crystal	symmetry	system	expt.	functional	remark	result
rhombohedral PtCdAl4	#166	(11-20) surface, slab thickness = 6.4 Å	-	DFT-PBEsol	-	average DOS within approximately ±0.2 eV of the Fermi level 0.479 states/eV per atom
cubic Co	#225	(111) surface, slab thickness = 8.0 Å	Co (fcc, Fm-3m): work function 5 eV	DFT (LDA)	-	electron work function 5.36 eV
orthorhombic Sr2Au2PBi	#38	-	-	PET-OMat-S (machine-learned potential)	-	volume 27.5 Å^3/atom
Ba2SrTi3O9	P-3m1	-	-	DFT-PBE	-	theoretical VBM–CBM gap 1.80 eV
monoclinic AlInGa4Sb6	#8	-	-	WC	-	theoretical VBM–CBM gap 0.00 eV
orthorhombic CdZn2O3	#44	(010) surface, slab thickness = 15.0 Å	-	DFT-PBEsol	-	ionization potential (IP) 6.12 eV
orthorhombic PAsO4	#62	two-dimensional crystal, 2 layers thick	-	r²SCAN+D3(BJ)	-	electron affinity χ 4.41 eV
quaternary Heusler VFeCoSi	-	-	-	DFT-PBE	-	average DOS within approximately ±0.2 eV of the Fermi level 0.496 states/eV per atom; mean magnitude of the group velocity on the Fermi surface 1.983 10⁵ m/s; spin polarization near E_F 83.60 %; maximum site-projected spin moment 1.067 Bohr magnetons
trigonal AlGa3N4	#156	N-site C (site 4 of 4), 1/16 substitution	-	PBE+D3(BJ)	doubtful: it includes the strain energy of another functional's geometry	substitution energy E_sub 3.48 eV
cubic PdSi	#198	-	-	DFT-PBE	-	average DOS within approximately ±0.2 eV of the Fermi level 0.330 states/eV per atom
tetragonal IrMn	#123	(110) surface, slab thickness = 3.7 Å	-	PET-OMat-S (machine-learned potential)	-	E_surf 2.51 J/m2
orthorhombic SnGeO4	#65	-	-	PW91	-	theoretical VBM–CBM gap 0.60 eV
tetragonal Fe2CoNi	#123	(110) surface, slab thickness = 6.8 Å	-	vdW-DF-C09	-	average DOS within approximately ±0.2 eV of the Fermi level 1.263 states/eV per atom; spin polarization near E_F -26.12 %; maximum site-projected spin moment 2.811 Bohr magnetons
trigonal NiCo2Si6	#164	-	-	BLYP	-	average DOS within approximately ±0.2 eV of the Fermi level 0.226 states/eV per atom
trigonal TiMoN2	#164	(10-10) surface, slab thickness = 4.9 Å	-	r²SCAN+SOC	doubtful: it includes the strain energy of another functional's geometry	E_surf 1.98 J/m2
K4PtNiH4	P4/mmm	(110) surface, 5.7 Å film	-	DFT-PBEsol	-	ionization potential (IP) 2.23 eV
hexagonal ScBC	#194	neutral missing B atom, cell size N_atoms = 24	-	DFT-PBEsol	-	average DOS within approximately ±0.4 eV of the Fermi level 0.219 states/eV per atom
monoclinic Si2CGe	#8	(010) surface, slab thickness = 3.4 Å	-	MACE-MPA-0 (machine-learned potential)	-	E_surf 0.77 J/m2
MgTe	-	(110) film, about 12 Å thick	-	DFT-PBEsol	-	length of lattice vector a 4.176 Å; lattice parameter b 5.906 Å; mean NN distance 2.828 Å; height difference Δz between the highest and lowest atoms 10.84 Å
trigonal SnSi2CGe2	#156	(11-20) surface, slab thickness = 3.8 Å	-	MACE-MPA-0 (machine-learned potential)	-	E_surf 0.80 J/m2
hexagonal Hf2S	#194	-	-	DFT-PBEsol	-	average DOS within approximately ±0.2 eV of the Fermi level 0.400 states/eV per atom
monoclinic Hf3TiSe8	#10	Se-site As (site 3 of 4), 1/16 substitution	-	optB88-vdW	-	substitution energy E_sub 1.89 eV
L12 NbRu3	#221	(111) surface, slab thickness = 4.5 Å	-	DFT-PBEsol	doubtful: it includes the strain energy of another functional's geometry	E_surf 2.50 J/m2
orthorhombic CdZnSe2	#26	(010) surface, slab thickness = 14.4 Å	bulk CdZnSe2 (alloy, F-43m): band gap 2.1 eV (experimental value quoted from Adachi's 2009 compilation)	GLLB-SC	-	theoretical smallest direct gap 2.345 eV
tetragonal Ta2V	#139	-	-	PET-MAD-S 1.6 (machine-learned potential)	-	volume 16.7 Å^3/atom
zinc-blende AlP	F-43m	(110) surface, 7.8 Å film	-	RPBE+D3	-	ionization potential (IP) 5.70 eV
tetragonal Ba2FeTaO6	#123	O-site H (next to 2 Fe), 4.17% H doping	-	DFT (LDA)	doubtful	cell spin magnetic moment 11.92 Bohr magnetons; maximum site-projected spin moment 3.054 Bohr magnetons
rhombohedral CsCd4P3	#166	(11-20) surface, slab thickness = 6.5 Å	-	DFT-r2SCAN	-	E_surf 0.50 J/m2
Al	-	(110) surface, slab thickness = 5.6 Å	-	DFT-r2SCAN	-	average DOS within approximately ±0.2 eV of the Fermi level 0.421 states/eV per atom
Mg2SnSiN4	I-4	neutral Mg vacancy (site 1 of 2), 32-atom cell	-	DFT-PBEsol	-	cell spin magnetic moment 2 Bohr magnetons; maximum site-projected spin moment 0.309 Bohr magnetons
WSSe	R3m	sheet, 1 layer	-	DFT (LDA)	doubtful	electron affinity χ 3.51 eV
chalcopyrite MgSiN2	-	-	-	r²SCAN+SOC	-	volume 10.6 Å^3/atom